First-principles data

Calculations on FeB-type TiSi (Pnma) (+3% biaxial strain in the (001) plane, other dimensions held) with r²SCAN yield a mean density of states in a window of roughly ±0.2 eV centred on EF of 0.286 states/eV per atom. Calculations on MnAuSb (F-43m) with vdW-DF-cx (remark: not the ground state) yield a mean density of states in a window of roughly ±0.2 eV centred on EF of 0.462 states/eV per atom, an average band velocity magnitude at EF of 4.291 10⁵ m/s, a DOS spin polarization near EF of -39.32 % and a largest atomic spin magnetic moment of 4.283 μB. Experiment gives it an ordered moment of 4.2 μB (for Mn). With rev-vdW-DF2, we obtain for trigonal PbSi₃C₃Sn (P3m1, #156) (remark: doubtful: the k-mesh, or the interpolation on it, may be too coarse) a mean density of states in a window of roughly ±0.2 eV centred on EF of 0.230 states/eV per atom. With GGA-PBE, we obtain for tetragonal Ti₂HfCN₂ (I4/mmm, #139) a mean density of states in a window of roughly ±0.2 eV centred on EF of 0.370 states/eV per atom. With r²SCAN, we obtain for tetragonal RuCoAl₂ (P4/mmm, #123) (shear strain of +4.5% between the [110] and [001] directions) a mean density of states in a window of roughly ±0.2 eV centred on EF of 0.475 states/eV per atom, an average band velocity magnitude at EF of 4.585 10⁵ m/s, a strain energy of 10.69 meV per atom and a shear stress of 6.189 GPa. With r²SCAN, we obtain for TiTaC2 (R-3m) (on the lattice of ZrTaC2) a mean density of states in a window of roughly ±0.2 eV centred on EF of 0.316 states/eV per atom. With PBE+D3(BJ), we obtain for monoclinic InVS₂Se₂ (Cm, #8) (ε_[001] = +2.25%, uniaxial) a mean density of states in a window of roughly ±0.2 eV centred on EF of 0.264 states/eV per atom, a DOS spin polarization near EF of 76.25 %, a largest atomic spin magnetic moment of 1.718 μB, a strain energy of 2.251 meV per atom and a uniaxial stress (tension positive) of 1.535 GPa. With GGA-PBE, we obtain for monoclinic TiTaGe₂Si₂ (C2, #5) a mean density of states in a window of roughly ±0.2 eV centred on EF of 0.304 states/eV per atom. Calculations on PtNiAl3 (P3m1) (-1.5% biaxial strain in the (11-20) plane, other dimensions held) with GGA-PBEsol yield a mean density of states in a window of roughly ±0.2 eV centred on EF of 0.205 states/eV per atom, a strain energy of 7.993 meV per atom and a mean in-plane normal stress in the tension-positive convention of -6.001 GPa. With r²SCAN, we obtain for hexagonal close-packed osmium (under 5 GPa) a mean density of states in a window of roughly ±0.2 eV centred on EF of 0.560 states/eV per atom, an average band velocity magnitude at EF of 8.332 10⁵ m/s and a melting point of 3383 K. In the lab, Os (cph, P63/mmc) at ambient pressure shows a melting point of 3050 °C, or 3323 K. Calculations on cubic Mn₆IrFeN₂ (Fm-3m, #225) with GGA-PBE yield a mean density of states in a window of roughly ±0.2 eV centred on EF of 1.246 states/eV per atom and a DOS spin polarization near EF of 11.04 %. With WC, we obtain for orthorhombic ordered Hf₀.₇₅Zr₀.₂₅ (Pmm2, #25) a mean density of states in a window of roughly ±0.2 eV centred on EF of 0.834 states/eV per atom and an average band velocity magnitude at EF of 3.245 10⁵ m/s. Calculations on rhombohedral Ge₂Si₃C₃Sn₂ (R3m, #160) (biaxially strained by +1% in the (0001) plane) with DFT-LDA (remark: doubtful: the k-mesh, or the interpolation on it, may be too coarse) yield a mean density of states in a window of roughly ±0.2 eV centred on EF of 0.077 states/eV per atom. With GGA-PBE, we obtain for cubic platinum monosilicide (PtSi) (Pm-3m, #221) a mean density of states in a window of roughly ±0.2 eV centred on EF of 0.325 states/eV per atom. Calculations on orthorhombic WSi (Cmmm, #65) with DFT-LDA yield a mean density of states in a window of roughly ±0.2 eV centred on EF of 0.569 states/eV per atom. Calculations on hexagonal Au₂AgGe (P-6m2, #187) with WC yield a mean density of states in a window of roughly ±0.2 eV centred on EF of 0.444 states/eV per atom and an average band velocity magnitude at EF of 8.221 10⁵ m/s. Calculations on rhombohedral PtCu₂Ga₂ (R3m, #160) with GGA-PBE yield a mean density of states in a window of roughly ±0.2 eV centred on EF of 0.422 states/eV per atom, an orientationally averaged unscreened plasma frequency of 6.349 eV, an unscreened plasma energy in the basal plane of 6.915 eV, an intraband plasma frequency ωp (E ∥ c) of 5.027 eV, a product of resistivity and electron mean free path, averaged over directions of 9.979 10⁻¹⁶ Ω m² and a bulk resistivity × MFP, basal plane of 8.142 10⁻¹⁶ Ω m². Calculations on NbMoAl6 (P-6m2) with GGA-PBE yield a mean density of states in a window of roughly ±0.2 eV centred on EF of 0.648 states/eV per atom. With GGA-PBE, we obtain for orthorhombic Nb₂Mo₃Co₃ (Amm2, #38) a mean density of states in a window of roughly ±0.2 eV centred on EF of 1.270 states/eV per atom. Calculations on monoclinic HfSiGe₂ (Pm, #6) with r2SCAN+SOC yield a mean density of states in a window of roughly ±0.2 eV centred on EF of 0.536 states/eV per atom and an average band velocity magnitude at EF of 4.359 10⁵ m/s. With rSCAN, we obtain for anti-rutile dititanium nitride (biaxially strained by -1.6% in the (001) plane) a mean density of states in a window of roughly ±0.2 eV centred on EF of 0.457 states/eV per atom. With revPBE, we obtain for B2 NiMn (Pm-3m) (-4.5% uniaxial strain along [111]) a mean density of states in a window of roughly ±0.2 eV centred on EF of 0.741 states/eV per atom, an average band velocity magnitude at EF of 3.522 10⁵ m/s, a DOS spin polarization near EF of -57.36 %, a largest atomic spin magnetic moment of 3.548 μB, a strain energy of 22.78 meV per atom and a uniaxial stress (tension positive) of -13.20 GPa. Calculations on rhombohedral ordered Ta₀.₅Nb₀.₅C (R-3m, #166) (biaxially strained by +2.4% in the (0001) plane) with GGA-PBE yield a mean density of states in a window of roughly ±0.2 eV centred on EF of 0.345 states/eV per atom, an average band velocity magnitude at EF of 7.240 10⁵ m/s, a strain energy of 23.32 meV per atom and a mean in-plane normal stress in the tension-positive convention of 13.26 GPa. Calculations on fcc hafnium metal with LDA+SOC yield a mean density of states in a window of roughly ±0.2 eV centred on EF of 1.517 states/eV per atom and an average band velocity magnitude at EF of 4.607 10⁵ m/s.